1. Co16InSi15 [#225]: r2SCAN calculated VBM–CBM gap 0.00 eV
2. Y3GaO6 [#36]: HSE06 calculated VBM–CBM gap 5.48 eV; vs expt.: band gap 5.49 eV (powder, UV-visible absorption)
3. CuSb [#51]: r²SCAN+rVV10 calculated VBM–CBM gap 0.00 eV
4. Ga24Si5CO48 [#10]: r²SCANh calculated VBM–CBM gap 3.55 eV
5. SrZrO3 [#63]: HSE06 calculated VBM–CBM gap 5.12 eV
6. Cs16Ag7Nd8NiBr48 [#139]: HSEsol (remark: 4f levels left out) calculated VBM–CBM gap 2.77 eV
7. Mg3Ga2O6 [Pmc21]: HSE06 calculated VBM–CBM gap 4.82 eV
8. Sr2Pt8As [#38]: r2SCAN calculated VBM–CBM gap 0.00 eV
9. FeAlO3 [#148]: HSE06 calculated VBM–CBM gap 3.49 eV
10. Cd2AsCl2 [#14]: HSE06 calculated VBM–CBM gap 1.91 eV
11. AgGaTeSe [#24]: an optimally tuned hybrid with spin-orbit coupling calculated VBM–CBM gap 1.42 eV
12. ZrTi3Sb2 [I4mm]: r2SCAN calculated VBM–CBM gap 0.00 eV
13. ordered CuIn0.875Al0.125SeS [#5]: r²SCANh calculated VBM–CBM gap 1.08 eV
14. LiSbSe2 [#141]: HSE06 calculated VBM–CBM gap 0.00 eV
15. WGe2 [#180]: HSE06 calculated VBM–CBM gap 0.00 eV
16. GaV3O8 [#8]: r²SCAN+U calculated VBM–CBM gap 0.66 eV